DFT results

At the r²SCAN level, trigonal TiNbCoNiCu$_2$ in P3m1 ((1,1) superlattice) shows a calculated density of 8.329 g/cm³, a mean distance to the closest neighbouring atom of 2.504 Å, an a-axis lattice constant of 4.157 Å, a lattice parameter c of 5.136 Å, an average distance from Ni to its 11 nearest neighbors of 2.642 Å and an average distance from Co to its 11 nearest neighbors of 2.640 Å. According to PET-OMat-S (machine-learned potential), orthorhombic TaNbMn$_2$Fe$_2$ in Pmma ((2,2) superlattice) has a G$_{Hill}$ of 70.71 GPa, a Young's modulus E in the Hill approximation of 187.8 GPa, a Poisson's ratio (Hill) of 0.328, a v$_L$ (polycrystal) of 5.121 km s⁻¹, a v$_t$ (polycrystal) of 2.590 km s⁻¹ and a Θ$_D$ (elastic) of 367.6 K. According to DFT-LDA, a 2D sheet of SrH$_2$S$_2$ has a formation energy of -1.0 eV per atom. At the GGA-PBEsol level, monoclinic In$_2$NbVO$_8$ in C2/m ((2,2) superlattice) shows a volume of 14 Å^3/atom. At the GGA-PBEsol level, L21 NbCo$_2$Al shows a calculated density of 7.728 g/cm³, a mean distance to the closest neighbouring atom of 2.551 Å, an a-axis lattice constant of 5.890 Å and an average distance from Al to its 8 nearest neighbors of 2.551 Å. Experimentally, it has a = 5.935 Å (298 K). At the HSE level, NaFeF3 in Cmcm shows a max. atomic spin moment m$_s$ of 3.749 μ_B. In the lab, NaFeF3 (Pnma) shows an ordered moment of 4.246 μB (for Fe, 2 K, neutron powder diffraction). According to PBEsol+D3(BJ), tetragonal BaCdSb$_2$ in P4/nmm has a volume of 29 Å^3/atom. According to AM05, tetragonal Lu$_6$InPbC$_2$ in P4/mmm ((1,1) superlattice) has a mean density of states in a window of roughly ±0.4 eV centred on E$_F$ of 0.287 states/eV per atom.